Computed values

We ran LDA on orthorhombic Cs₂In₂Br₃Cl₃ (Fmm2) and found that its formation energy is -1.62 eV/atom. We ran Tersoff (force field) on monoclinic ordered Si₀.₅Ge₀.₅ (P2₁/m) (-2.4% biaxial strain in the (001) plane) and found that its lowest optical phonon at the zone centre (negative if imaginary) is 126.0 cm⁻¹. We ran PBEsol on InAlAsSb (Pmm2) and found that its density is 4.930 g/cm³ and its mean distance to the nearest neighbour is 2.584 Å. We ran r2SCAN on anti-NiAs-type NbN and found that its volume is 10.7 Å³/atom. As measured, NbN (P63/mmc) has a volume of 10.55 Å³/atom (diffraction). When CuAu-I Al₀.₅Ga₀.₅As is calculated with PBEsol+D3, the volume is 22.6 Å³/atom. When trigonal HfSSe (P3m1) is calculated with SevenNet-l3i5+D3(BJ) (machine-learned potential), the bulk modulus is 44 GPa. We ran MACE-MPA-0 (machine-learned potential) on orthorhombic VGe₂ (Pnma) and found that its formation energy is -0.12 eV/atom. When InGaAlN3 (P3m1) is calculated with PBE (remark: doubtful), the hole mass (harmonic mean over directions) is 0.415 m_e.